α-Zn3P2, -3% uniaxial strain along [110] by PBE -> unit-cell edge length a 8.047 angstrom, unit cell dimension c 11.54 angstrom, calculated density 4.590 g cm⁻³, ⟨d_NN⟩ 2.362 angstrom, shortest center-to-vertex distance in the Zn coordination polyhedron 2.333 angstrom, longest Zn bond length in the first coordination shell 2.615 angstrom; vs lab value: unstrained Zn3P2 (tetragonal D5_9 type, P42/nmc): density 4.55 g/cm³; unstrained Zn3P2 (tetragonal, P42/nmc): a = 8.097, c = 11.45 Å
Ba2FeNbO6 [Amm2] by PBE -> unit-cell edge length a 8.474 angstrom, length of lattice vector b 5.719 angstrom, unit cell dimension c 5.723 angstrom, calculated density 6.219 g cm⁻³, ⟨d_NN⟩ 2.145 angstrom
In3GaSe4 [P3m1] by PBE+D3(BJ) -> unit-cell edge length a 3.966 angstrom, unit cell dimension c 16.48 angstrom, calculated density 5.402 g cm⁻³, ⟨d_NN⟩ 2.615 angstrom, shortest center-to-vertex distance in the Ga coordination polyhedron 2.538 angstrom, longest Ga bond length in the first coordination shell 2.626 angstrom
RbZn2BO3F2 [R32] by r2SCAN -> unit-cell edge length a 4.945 angstrom, unit cell dimension c 20.48 angstrom, calculated density 3.596 g cm⁻³, ⟨d_NN⟩ 1.772 angstrom
Fe2PtPdNi4 [Pmmm], +1% biaxial strain in the (001) plane by PBEsol -> unit-cell edge length a 3.647 angstrom, length of lattice vector b 3.663 angstrom, unit cell dimension c 7.167 angstrom, calculated density 11.24 g cm⁻³, ⟨d_NN⟩ 2.555 angstrom, shortest center-to-vertex distance in the Fe coordination polyhedron 2.552 angstrom
AlB3N4 [Imm2] by PBE+D3(BJ) -> unit-cell edge length a 2.640 angstrom, length of lattice vector b 12.67 angstrom, unit cell dimension c 4.707 angstrom, calculated density 2.434 g cm⁻³, ⟨d_NN⟩ 1.500 angstrom
PrMnPb [Pnma] by PBE -> unit-cell edge length a 7.802 angstrom, length of lattice vector b 4.812 angstrom, unit cell dimension c 8.221 angstrom
Bi-V by PBE -> unit-cell edge length a 3.981 angstrom, calculated density 11.00 g cm⁻³, ⟨d_NN⟩ 3.447 angstrom; vs lab value: Bi (phase not stated): density 9.8 g/cm³ (solid phase)
LaAl3C3 [P6_3/mmc], +1.2% biaxial strain in the (0001) plane by PBEsol -> unit-cell edge length a 3.515 angstrom, unit cell dimension c 17.74 angstrom, calculated density 4.479 g cm⁻³, ⟨d_NN⟩ 2.140 angstrom, shortest center-to-vertex distance in the C coordination polyhedron 1.994 angstrom, longest C bond length in the first coordination shell 2.138 angstrom
Mn2Pt3C [P4_332] by PBE -> unit-cell edge length a 6.844 angstrom
Ge4S2SeTe [Pm], +2% biaxial strain in the (001) plane by rev-vdW-DF2 -> unit-cell edge length a 4.373 angstrom, length of lattice vector b 3.990 angstrom, unit cell dimension c 11.30 angstrom, calculated density 4.773 g cm⁻³, ⟨d_NN⟩ 2.531 angstrom, shortest center-to-vertex distance in the Te coordination polyhedron 2.795 angstrom
HfMoO5 [Pm], -4.5% uniaxial strain along [100] by PBE -> unit-cell edge length a 3.786 angstrom, length of lattice vector b 3.810 angstrom, unit cell dimension c 6.711 angstrom, calculated density 6.140 g cm⁻³, ⟨d_NN⟩ 1.894 angstrom, shortest center-to-vertex distance in the Mo coordination polyhedron 1.763 angstrom
wurtzite AlSb [P63mc], -0.5% biaxial strain in the (11-20) plane by PBE -> unit-cell edge length a 4.382 angstrom, unit cell dimension c 7.196 angstrom, calculated density 4.112 g cm⁻³, ⟨d_NN⟩ 2.687 angstrom, shortest center-to-vertex distance in the Al coordination polyhedron 2.687 angstrom, longest Al bond length in the first coordination shell 2.697 angstrom; vs lab value: unstrained AlSb (cubic, F-43m): density 4.26 g/cm³ (298 K)
Sn2Te3S [Cm], -1.5% biaxial strain in the (010) plane by r²SCAN+D3(BJ) -> unit-cell edge length a 26.38 angstrom, length of lattice vector b 4.041 angstrom, unit cell dimension c 6.851 angstrom, calculated density 6.119 g cm⁻³, ⟨d_NN⟩ 2.774 angstrom, shortest center-to-vertex distance in the Te coordination polyhedron 2.870 angstrom
hexagonal WSi2 [P6222] by PBE -> unit-cell edge length a 4.612 angstrom, unit cell dimension c 6.645 angstrom, calculated density 9.768 g cm⁻³, ⟨d_NN⟩ 2.578 angstrom, shortest center-to-vertex distance in the W coordination polyhedron 2.591 angstrom, longest W bond length in the first coordination shell 2.687 angstrom; vs lab value: a = 4.614, c = 6.414 Å (hexagonal), density 10.12 g/cm³ (CrSi2 type (C40), X-ray density)
Rb5Fe2MnO6 [I-42d] by PBE+U -> unit-cell edge length a 8.809 angstrom, unit cell dimension c 15.16 angstrom
GeSe, sheet by PBE -> unit-cell edge length a 3.975 angstrom, length of lattice vector b 4.266 angstrom, ⟨d_NN⟩ 2.539 angstrom, separation of the outermost nuclei along the surface normal 2.607 angstrom
LiBiTi2O6 [Pmm2], -1.2% uniaxial strain along [100] by PBE -> unit-cell edge length a 3.675 angstrom, length of lattice vector b 7.619 angstrom, unit cell dimension c 4.915 angstrom, calculated density 4.919 g cm⁻³, ⟨d_NN⟩ 1.917 angstrom, shortest center-to-vertex distance in the Li coordination polyhedron 1.975 angstrom
hexagonal ErSi2, +2% uniaxial strain along [0001] by PBEsol -> unit-cell edge length a 3.999 angstrom, unit cell dimension c 3.879 angstrom, calculated density 6.904 g cm⁻³, ⟨d_NN⟩ 2.545 angstrom, shortest center-to-vertex distance in the Si coordination polyhedron 2.309 angstrom, longest Si bond length in the first coordination shell 2.309 angstrom; vs lab value: unstrained ErSi2 (AlB2 type, P6/mmm): a = 3.799, c = 4.089 Å; unstrained ErSi2 (P6/mmm): density 7.31 g/cm³ (X-ray density)
Ta3N5 [Cmcm], -3% biaxial strain in the (001) plane by PBEsol -> unit-cell edge length a 3.767 angstrom, length of lattice vector b 9.916 angstrom, unit cell dimension c 10.51 angstrom, calculated density 10.37 g cm⁻³, ⟨d_NN⟩ 1.960 angstrom, shortest center-to-vertex distance in the N coordination polyhedron 1.921 angstrom; vs lab value: Ta3N5 (Cmcm): a = 3.886, b = 10.212, c = 10.262 Å (diffraction, on the paper's own axes); unstrained Ta3N5 (Cmcm): density 9.85 g/cm³
omega-Ti by LDA -> unit-cell edge length a 4.451 angstrom, unit cell dimension c 2.770 angstrom, calculated density 5.016 g cm⁻³, ⟨d_NN⟩ 2.637 angstrom, shortest center-to-vertex distance in the Ti coordination polyhedron 2.570 angstrom, longest Ti bond length in the first coordination shell 2.919 angstrom; vs lab value: a = 4.625, c = 2.813 Å (ω, hexagonal, 298 K); Ti (phase not stated): density 4.51 g/cm³ (one of several solid forms)
AgLaF4 [P-6m2] by PBEsol -> unit-cell edge length a 4.074 angstrom, unit cell dimension c 5.401 angstrom, calculated density 6.903 g cm⁻³, ⟨d_NN⟩ 2.376 angstrom
Ni2GeSi [P4/mmm] by PBE -> unit-cell edge length a 2.781 angstrom, unit cell dimension c 6.570 angstrom, calculated density 7.125 g cm⁻³, ⟨d_NN⟩ 2.479 angstrom
SnGeSi6 [P-42m], at 1.5 GPa by PBEsol -> unit-cell edge length a 5.561 angstrom, unit cell dimension c 5.569 angstrom, calculated density 3.469 g cm⁻³, ⟨d_NN⟩ 2.387 angstrom, shortest center-to-vertex distance in the Si coordination polyhedron 2.363 angstrom, longest Si bond length in the first coordination shell 2.516 angstrom
TiO2 [P3_121] by PBEsol -> unit-cell edge length a 5.712 angstrom, unit cell dimension c 6.273 angstrom, calculated density 2.244 g cm⁻³, ⟨d_NN⟩ 1.808 angstrom, shortest center-to-vertex distance in the O coordination polyhedron 1.808 angstrom, longest O bond length in the first coordination shell 1.808 angstrom; vs lab value: TiO2 (rutile, P42/mnm): density 4260 kg/m³, or 4.26 g/cm³ (298 K)
Sr2RuSnO6 [P4/mmm] by PBEsol -> unit-cell edge length a 3.950 angstrom, unit cell dimension c 8.121 angstrom, calculated density 6.435 g cm⁻³, ⟨d_NN⟩ 2.143 angstrom
4H diamond (C) [P63/mmc], +0.8% uniaxial strain along [0001] by PBEsol -> unit-cell edge length a 2.507 angstrom, unit cell dimension c 8.337 angstrom, calculated density 3.517 g cm⁻³, ⟨d_NN⟩ 1.539 angstrom, shortest center-to-vertex distance in the C coordination polyhedron 1.539 angstrom, longest C bond length in the first coordination shell 1.574 angstrom; vs lab value: unstrained C (lonsdaleite, P63/mmc): density 3.51 g/cm³
Hf3ZrO8 [Pmm2], +0.8% biaxial strain in the (100) plane by PBEsol -> unit-cell edge length a 3.539 angstrom, length of lattice vector b 7.178 angstrom, unit cell dimension c 5.183 angstrom, calculated density 9.519 g cm⁻³, ⟨d_NN⟩ 2.057 angstrom, shortest center-to-vertex distance in the O coordination polyhedron 2.050 angstrom
MnCoAgSn [F-43m], +1.6% uniaxial strain along [111] by LDA -> unit-cell edge length a 6.152 angstrom, calculated density 9.714 g cm⁻³, ⟨d_NN⟩ 2.642 angstrom, shortest center-to-vertex distance in the Mn coordination polyhedron 2.624 angstrom, longest Mn bond length in the first coordination shell 2.786 angstrom, average transverse strain -0.611 %
GdLaCo4Ni6 [Pmmm] by PBE+U -> unit-cell edge length a 3.986 angstrom, length of lattice vector b 4.816 angstrom, unit cell dimension c 8.823 angstrom
K2AgAsI6 [Fm-3m], at 2 GPa by PBE -> unit-cell edge length a 11.42 angstrom, calculated density 4.561 g cm⁻³, ⟨d_NN⟩ 3.073 angstrom
BiPTa2O4S4, sheet by PBEsol -> unit-cell edge length a 6.635 angstrom, length of lattice vector b 12.82 angstrom, ⟨d_NN⟩ 2.055 angstrom, separation of the outermost nuclei along the surface normal 2.716 angstrom